bct tin (space group #139); WC; density of states within about 0.4 eV of the Fermi level 0.537 states/eV per atom; shear modulus (Hill average) 11.73 GPa; Young's modulus (Hill average) 32.70 GPa; elastic constant C11 60.93 GPa; elastic constant C12 46.87 GPa; elastic constant C13 46.22 GPa [experiment: Sn (I41/amd): shear modulus 18 GPa; Sn (β, I41/amd): Young's modulus 49.9 GPa (293 K)]
tantalum ditelluride (space group #187); r²SCAN+D3(BJ)-ATM; density of states within about 0.4 eV of the Fermi level 0.693 states/eV per atom
Pb₂Ag₂La (space group #139); HSE06 hybrid DFT; density of states within about 0.4 eV of the Fermi level 0.255 states/eV per atom
CaAuBi (space group P63mc); HSE06 hybrid DFT; density of states within about 0.4 eV of the Fermi level 0.106 states/eV per atom
CaLaTe2 (space group P4/mmm); HSE06 hybrid DFT; density of states within about 0.4 eV of the Fermi level 0.324 states/eV per atom
ScLuSe₄ (space group #99), (1,1) superlattice; GGA-PBEsol; density of states within about 0.4 eV of the Fermi level 0.168 states/eV per atom
3R-niobium diselenide; r²SCAN+D3(BJ); density of states within about 0.4 eV of the Fermi level 0.712 states/eV per atom
Lu₂NAs (space group #166); HSE06 hybrid DFT; density of states within about 0.4 eV of the Fermi level 0.111 states/eV per atom
Ca2HfTiSb4 (space group P2/m), 1 + 1 superlattice; GGA-PBEsol; density of states within about 0.4 eV of the Fermi level 0.393 states/eV per atom
ZrNbMo2SiGe (space group Pm), 1 + 1 superlattice; DFT-LDA; density of states within about 0.4 eV of the Fermi level 0.631 states/eV per atom
FeNi5 (space group Cmmm); r2SCAN meta-GGA; density of states within about 0.4 eV of the Fermi level 0.782 states/eV per atom; spin polarisation near the Fermi level -64.12 %; largest spin moment on one atom 3.118 μB
Ti₃Te (space group #63); MS-B86bl; density of states within about 0.4 eV of the Fermi level 0.921 states/eV per atom